Crystal & Space group & Case & Method & Remark & Result & expt. \\
\hline
trigonal Zn$_{3}$SSe$_{2}$ & P3m1 & - & PET-MAD-S 1.6+D3(BJ) (machine-learned potential) & - & volume 21.3 Å³ per atom & - \\
orthorhombic AuCoGe$_{2}$ & Pmn2$_{1}$ & uniaxial [100] strain of -4.5% & DFT (PBE) & - & lattice constant a 3.477 Å; lattice constant b 5.899 Å; lattice constant c 6.224 Å; density 10.44 g/cm³; mean distance to the nearest neighbour 2.446 Å; shortest distance from Au to its first shell of neighbours 2.498 Å & - \\
monoclinic Co$_{4}$YLaP$_{4}$ & C2/m & non-spin-polarized & DFT (PBE) & - & volume 14.5 Å³ per atom & - \\
15R-ZnS & R3m & - & MACE-MPA-0+D3(BJ) (machine-learned potential) & - & energy relative to the P63mc (form 1) structure 2.21 meV/atom & - \\
orthorhombic Al$_{3}$YLa$_{2}$O$_{9}$ & Cmmm & - & HSE06@PBE & - & computed smallest direct gap 5.261 eV & - \\
tetragonal Co$_{3}$RhFe$_{4}$ & P4/mmm & under 6 GPa & DFT (PBEsol) & - & net magnetic moment 2.16 μB per atom & - \\
LiGeNbO5 & Pnma & -0.5% uniaxial strain along [100] & DFT (PBE) & - & volume 12.6 Å³ per atom & unstrained LiGeNbO5 (Pnma): volume 12.18 Å³/atom (diffraction) \\
monoclinic SnGe$_{3}$S$_{2}$Se$_{2}$ & Pm & +0.8% equibiaxial strain in (001) & rVV10 & - & lattice constant a 4.499 Å; lattice constant b 3.952 Å; lattice constant c 11.16 Å; density 4.677 g/cm³; mean distance to the nearest neighbour 2.537 Å; shortest distance from Sn to its first shell of neighbours 2.696 Å & - \\
tetragonal SnSrLi$_{2}$S$_{4}$ & I$\bar{4}$2m & uniaxial ε_[100] = +2.4%, ε$_{⊥}$ = 0 & DFT (PBE) & - & hole mass (harmonic mean over directions) 0.890 m_e; energy relative to the unstrained cell 2.881 meV/atom; uniaxial stress, positive in tension 1.724 GPa & - \\
monoclinic GeZrO$_{4}$ & P2$_{1}$/c & - & LAK & - & computed smallest direct gap 3.160 eV & - \\
tetragonal GePbCSn & P$\bar{4}$m2 & ε$_{biax}$ = -2.4% in the (001) plane, all other strains zero & DFT (PBE) & doubtful & density of states within about 0.2 eV of the Fermi level 0.215 states/eV per atom; energy relative to the unstrained cell 12.69 meV/atom & - \\
Sn2GeSi5 & Cm & -2% uniaxial strain along [100] & DFT (PBE) & - & energy relative to the unstrained cell 3.356 meV/atom; uniaxial stress, positive in tension -2.207 GPa & - \\